{"formula": "rhombohedral ScZnAlO4", "sg": "R3m", "case": "-3% biaxial strain in the (0001) plane", "xc": "PW91", "E_strain [meV atom⁻¹]": 20.29, "average in-plane stress (tensile positive) [GPa]": -10.28}
{"formula": "ScInN2", "sg": "R-3m", "case": "-4.5% uniaxial strain along [0001]", "xc": "MACE-MPA-0 (machine-learned potential)", "remark": "without LO-TO splitting", "highest optical phonon frequency at Γ [1/cm]": 513}
{"formula": "dhcp aluminium", "case": "+1.5% shear strain between [1-100] and [11-20]", "xc": "PBE", "nearest-neighbor distance averaged over all atoms [Å]": 2.833, "shortest Al–neighbor distance in the first coordination shell [Å]": 2.833, "maximum first-shell Al–neighbour separation r_max [Å]": 2.874}
{"formula": "trigonal In3Te2S", "sg": "P-3m1", "xc": "RPBE+D3", "average DOS within approximately ±0.2 eV of the Fermi level [states/eV per atom]": 0.434}
{"formula": "Fe3MnPt3Ni", "sg": "P2/m", "xc": "MACE-MPA-0 (machine-learned potential)", "formation enthalpy [eV per atom]": -0.2}
{"formula": "Co4N", "sg": "Pm-3m", "case": "+1.12% shear strain between [001] and [110]", "xc": "MACE-MPA-0 (machine-learned potential)", "E_strain [meV atom⁻¹]": 0.377, "shear stress [GPa]": 1.082}
{"formula": "trigonal In3Al3PAs5", "sg": "P3m1", "case": "-3% biaxial strain in the (0001) plane", "xc": "LDA", "ε⊥ (normal to the (0001) plane) [%]": 1.824}
{"formula": "orthorhombic TiWNb5Ru7", "sg": "Amm2", "xc": "PBE", "average DOS within approximately ±0.4 eV of the Fermi level [states/eV per atom]": 0.934}
{"formula": "monoclinic LiMnSeTe", "sg": "Cm", "xc": "PBEsol", "V/N [Å3/atom]": 24}
{"formula": "cubic Rb2KCrF6", "sg": "Fm-3m", "xc": "TASK", "net magnetic moment μ [μB/atom]": 0.3}
{"formula": "GeBi2S2Te2", "case": "2D form", "xc": "PBEsol", "remark": "doubtful: the gap is so narrow that the bands may be crossed or inverted", "calculated lowest direct band-gap energy E_dir [eV]": 0.237}
{"formula": "tetragonal BiBa2NbO6", "sg": "P4/mmm", "xc": "PBEsol", "bulk modulus [GPa]": 121}
{"formula": "Na9Sn4", "sg": "Cmcm", "xc": "vdW-DF", "average DOS within approximately ±0.4 eV of the Fermi level [states/eV per atom]": 0.284}
{"formula": "orthorhombic iron disulphide", "observed": "volume = 13.61 Å³/atom (diffraction)", "xc": "PET-MAD-S 1.6+D3(BJ) (machine-learned potential)", "V/N [Å3/atom]": 13}
{"formula": "tetragonal MnGa2Se4 (manganese selenogallate)", "sg": "I-42m", "case": "-2.4% biaxial strain in the (001) plane, other dimensions held", "observed": "unstrained MnGa2Se4 (I-4): ordered moment = 4.8 μB (for Mn, neutron powder diffraction at 4.2 and 3 K)", "xc": "LDA", "maximum site-projected spin moment [μ_B]": 4.550}
{"formula": "orthorhombic GaAlN2", "sg": "Pmn2_1", "case": "+2.4% uniaxial strain along [100], other dimensions held", "xc": "HSE06@PBE", "calculated Eg [eV]": 3.9}